Computed values

EAM (force field) predicts that W4CoAg (R-3m) (remark: doubtful: it relaxed to a cell whose proportions differ from the given one's by over 8%) has a volume per atom of 17.3 Å^3/atom.
LDA gives MoZr2N3 (P-3m1) a volume per atom of 10.9 Å^3/atom.
PBE predicts that monoclinic InGaO3 (C2/m) (at 2.5 GPa) has a volume per atom of 12.6 Å^3/atom. Experiment gives InGaO3 (P63/mmc) at ambient pressure a volume of 11.42 Å³/atom (diffraction).
GFN1-xTB (tight binding) predicts that MoRu$_9$ (P$\bar{6}$m2) (-0.5% (0001) biaxial strain) has a volume per atom of 14.4 Å^3/atom.